## ordered Mg0.25Zn0.75S0.5Se0.5 (space group P3m1, trigonal), neutral selenium interstitial, 32-atom cell, from the pure elements
DFT-LDA results
remark: doubtful: it includes the strain energy of another functional's geometry
energy of formation: 1.4 eV

## TaNb5O15 (space group P1, triclinic)
r2SCAN meta-GGA results
remark: doubtful
electron effective mass m*: 2.09 m_e

## NbPt2Al3 (space group Pmc2_1, orthorhombic), palladium incorporated on the platinum sublattice (9-fold site), 12.5% Pd
GGA-PBE results
unit-cell parameter a: 4.154 Å
lattice constant b: 8.272 Å
unit-cell parameter c: 5.481 Å
mean dopant–neighbour distance over the 9 closest atoms: 2.764 Å
volumetric strain based on volume per atom: 0.038 %

## InAl4N5 (space group R-3m), neutral Al vacancy (site 2 of 2), 40-atom cell
r2SCAN meta-GGA results
total spin magnetic moment of the cell: 2.999 μ_B
largest on-site spin moment: 0.287 μ_B

## Hf2TaC3 (space group P-3m1), (10-10) surface, 11.1 Å film
GGA-PBEsol results
D(E) averaged from about 0.2 eV below to about 0.2 eV above E_F: 0.342 states/eV per atom

## CoFe (space group P2_1/m, monoclinic), neutral iron monovacancy, 32-atom cell
GGA-PBEsol results
D(E) averaged from about 0.4 eV below to about 0.4 eV above E_F: 0.952 states/eV per atom
spin polarization ratio near the Fermi energy: -54.32 %
total spin magnetic moment of the cell: 66.16 μ_B
largest on-site spin moment: 2.641 μ_B

## Hf2Ti2C3N (space group R3m, rhombohedral), neutral carbon antisite on the nitrogen site, 32-atom cell
GGA-PBE results
D(E) averaged from about 0.4 eV below to about 0.4 eV above E_F: 0.176 states/eV per atom

## PtGa2 (space group I4/mmm, tetragonal), under -0.8% of biaxial strain in the (001) plane
GGA-PBEsol results
D(E) averaged from about 0.4 eV below to about 0.4 eV above E_F: 0.394 states/eV per atom

## In4S5Se (space group C2), neutral Se-on-S antisite (site 1 of 3), 40-atom cell, from the pure elements
GGA-PBEsol results
remark: doubtful: it includes the strain energy of another functional's geometry
energy of formation: 0.2 eV

## nickel selenide (space group R3m, rhombohedral)
SevenNet-0 (machine-learned potential) results
V/N: 16 Å3/atom
measured: NiSe (P63/mmc): volume = 15.51 Å³/atom (diffraction)

## lead(II) oxide (space group Pmn2_1, orthorhombic), 2D sheet, 2 layers
r2SCAN+D3(BJ) results
calculated E_g (direct): 2.562 eV
measured: bulk PbO (P4/nmm): smallest direct gap = 2.84 eV (300 K, optical absorption)

## ordered Cs0.5Li0.5Br (space group P4/nmm, tetragonal), neutral bromine monovacancy (6-fold site), 32-atom cell
RPBE results
total spin magnetic moment of the cell: 0.923 μ_B
largest on-site spin moment: 0.426 μ_B

## ordered AlTe0.5Se0.5, antimony incorporated on the selenium sublattice in a sheet, 1 in 9
GGA-PBEsol results
remark: doubtful
valence band maximum below the vacuum level: 5.2 eV

## TaVNb2Se10 (space group Pm)
PET-MAD-S 1.6 (machine-learned potential) results
remark: doubtful: the cell and its end members may not have kept one structure
ΔH_mix relative to TaNbSe5 (P2/m) and VNbSe5 (P2/m): 1.100 meV per atom

## TiSn3Se8 (space group P-3m1, trigonal), neutral selenium monovacancy (site 1 of 4), 36-atom cell
r2SCAN0 results
calculated largest eigenvalue gap in the neighborhood of the Fermi level: 1.376 eV
calculated energy of the lowest unoccupied state relative to the highest occupied state: 1.376 eV

## ZrCuSiAs (space group P4/nmm, tetragonal), (100) surface plane, 7.3 Å film
GGA-PBEsol results
average nearest-neighbor distance: 2.481 Å
height difference between the highest and lowest nuclei in the film: 5.965 Å
closest atom–atom distance: 2.370 Å